DFT results

compound, space group, method, r2SCAN gap without SOC [eV], observed
monoclinic YWN3, C2/c, DFT (r2SCAN), 2.72, -
Cs4SnSiSe6, Cm, DFT (r2SCAN), 2.21, -
monoclinic Cs2Ag2PdBr6, C2/m, DFT (r2SCAN), 1.47, -
trigonal Ca5Ta4O15, P-3c1, DFT (r2SCAN), 3.89, -
orthorhombic KAlO2, -, DFT (r2SCAN), 4.92, -
triclinic UI2Br4, P-1, DFT (r2SCAN), 0.71, -
orthorhombic BaPdCl4, Pbcn, DFT (r2SCAN), 1.49, -
monoclinic Ca3Ge2P4, P21/c, DFT (r2SCAN), 1.00, -
cubic CaCd3F8, Pm-3m, DFT (r2SCAN), 4.36, -
hexagonal YPO4, -, DFT (r2SCAN), 6.19, "YPO4 (I41/amd): optical gap 8.55 eV (powder, 7 K, exciton peak in VUV luminescence excitation spectrum)"
orthorhombic LiAgSe, Fddd, DFT (r2SCAN), 1.90, -
monoclinic InSiSe3, C2/m, DFT (r2SCAN), 0.94, -
trigonal NaCaYCl6, P-31c, DFT (r2SCAN), 5.37, -
monoclinic K2TlF3, C2/m, DFT (r2SCAN), 4.26, -
trigonal LiTlHfCl6, P-31c, DFT (r2SCAN), 3.65, -
15R-SiC, R3m, DFT (r2SCAN), 2.32, band gap 2.99 eV (15R)